Computed values

YNbCS (space group R3m) was studied in DFT-PBEsol, where its volume equals 15.3 Å³/atom. Within PET-OMat-S (machine-learned potential), ZrNbN2 (space group P-6m2) (+4.5% [11-20] uniaxial strain) is found to have a volume of 11.7 Å³/atom. Within DFT-PBEsol, Ni4CdGe (space group P-6m2) is found to have a formation energy of -0.06 eV/atom. Within DFT-r2SCAN, SbNb2AsO10 (space group Pm) ((001) biaxial strain, ε = +1.2%) is found to have an energy relative to the unstrained cell of 2.487 meV/atom and a mean in-plane stress, positive in tension of 3.126 GPa. Within DFT-PBEsol, AuPdSnBi (space group P3m1) is found to have a volume of 22.3 Å³/atom. Within DFT-PBEsol, Ta3AlC2 MAX phase (-1% [0001] uniaxial strain) is found to have a volume of 13.0 Å³/atom. Measurements on unstrained Ta3AlC2 (P63/mmc) find a volume of 13.18 Å³/atom (293 K, diffraction). Sn4SeTe7 (space group P3m1) was studied in rev-vdW-DF2, where its volume equals 31.0 Å³/atom. Within DFT-PBEsol, ordered Ti0.5Zr0.5C (space group P4/nmm) (constrained to the HfZrC2 lattice) is found to have a mean distance to the nearest neighbour of 2.221 Å and a mean distance from the Ti site to its 6 nearest neighbours of 2.286 Å. LuScTa2O8 (space group P2) was studied in DFT-PBEsol, where its lowest optical phonon at the zone centre (negative if imaginary) equals 97.56 cm⁻¹. ordered Si0.5Sn0.5 (space group Pmm2) was studied in DFT-PBEsol (remark: doubtful), where its density of states within about 0.2 eV of the Fermi level equals 0.072 states/eV per atom. Within PBE+D3(BJ), BiSbSeTe2 (space group Cm) (-1.5% biaxial strain in the (001) plane) is found to have a longest distance from Se to its first shell of neighbours of 3.091 Å and a strain normal to the (001) plane of 1.355 %. A 2D form of PtSe2 (uniaxial strain of +1% in the sheet plane, transverse to the shortest primitive vector, no Poisson relaxation) was studied in LAK, where its ionization energy equals 6.02 eV. ordered Ge0.5Si2.5N4 (space group Pm) ((001) biaxial strain, ε = +1.5%) was studied in DFT-PBEsol, where its calculated band gap equals 3.74 eV. cubic CsSnBr3 was studied in DFT (LDA), where its volume equals 36.7 Å³/atom. ordered Mg0.4Cd0.2Zn0.4Te (space group Imm2) ((010) biaxial strain, ε = +1.5%) was studied in DFT-r2SCAN, where its longest distance from Te to its first shell of neighbours equals 2.844 Å and its strain normal to the (010) plane equals -1.139 %. Nb2VRe (space group P2/m) was studied in DFT-PBE, where its density of states within about 0.2 eV of the Fermi level equals 0.731 states/eV per atom and its mean Fermi velocity equals 5.234 10⁵ m/s. FeTeSe (space group Pmn21) (-1.5% uniaxial strain along [010]) was studied in DFT-PBEsol, where its energy relative to the unstrained cell equals 2.317 meV/atom and its uniaxial stress, positive in tension equals -2.679 GPa. Sr2PbTiO6 (space group P4/mmm) was studied in DFT-PBEsol, where its lowest optical phonon at the zone centre (negative if imaginary) equals -217.8 cm⁻¹. Within MACE-MPA-0+D3(BJ) (machine-learned potential), wurtzite GaAs (+0.75% [0001] uniaxial strain) is found to have a lowest optical phonon at the zone centre (negative if imaginary) of 67.32 cm⁻¹. Within PBE+D3(BJ), NbMo3S4Se4 (space group P3m1) ((0001) biaxial strain, ε = +3%) is found to have a strain normal to the (0001) plane of -1.079 %. Ti4Pt3RuSi8 (space group Pm) was studied in optB88-vdW, where its density of states within about 0.4 eV of the Fermi level equals 0.625 states/eV per atom. Within DFT (LDA), YIr2Si2 (space group I4/mmm) (at 6 GPa) is found to have a lowest optical phonon at the zone centre (negative if imaginary) of 117.4 cm⁻¹. ordered Rb0.5Na0.5O4I (space group R-3m) was studied in DFT-PBEsol (remark: doubtful), where its mean distance to the nearest neighbour equals 1.938 Å and its lattice constant c equals 20.43 Å. Within DFT-PBEsol, Sr2TiSnO6 (space group I4/m) (-0.8% [100] uniaxial strain) is found to have an energy relative to the unstrained cell of 0.568 meV/atom and a uniaxial stress, positive in tension of -1.821 GPa.